crystal & space group & case & measured & theory & remark & result \\
\hline
Fe2SnGe & Fm-3m & on the lattice of Fe2AlGe & - & mBEEF & - & magnetic moment 0.00 μB/atom \\
trigonal Ga6 P1 Sb5 & P3m1, #156 & - & - & PBEsol & - & arithmetic mean of the Voigt and Reuss shear moduli 31.84 GPa; Young's modulus (Voigt–Reuss–Hill average) 79.99 GPa; elastic stiffness coefficient c11 100.1 GPa; elastic stiffness coefficient c12 37.29 GPa; elastic stiffness coefficient c13 23.92 GPa; elastic stiffness coefficient c33 121.8 GPa \\
monoclinic Br3 Mg1 P1 Zn2 & Pm, #6 & - & - & r2SCAN & - & mean Mg-site bond distance (CN = 4) 2.540 angstrom \\
rhombohedral C1 I1 N1 & R3m, #160 & pressurized to 3 GPa & C1 I1 N1 (R3m) at ambient pressure: highest zone-centre phonon = 2172 cm⁻¹ (78 K, Raman) & r²SCAN+D3(BJ) & without LO-TO splitting & top zone-centre optical mode 2224 1/cm \\
Sc4Au3In & R-3m & at 3 GPa & - & r2SCAN & - & atomic volume 19.5 A^3/atom \\
tetragonal Ba3 Fe2 S6 & I4/mmm, #139 & - & - & optB88-vdW & not the ground state & mean density of states in a window of roughly ±0.4 eV centred on E_F 0.719 states/eV per atom; near-E_F spin polarization -59.35 %; highest spin magnetic moment among all atomic sites 3.293 μ_B \\
ZrTi2Ni3Si3 & P3m1 & -1.5% biaxial strain in the (0001) plane & - & MACE-MPA-0 (machine-learned potential) & - & atomic volume 14.8 A^3/atom \\
orthorhombic Al5 Cu1 & Pmmm, #47 & - & - & PBEsol & - & bulk elastic modulus 94 GPa \\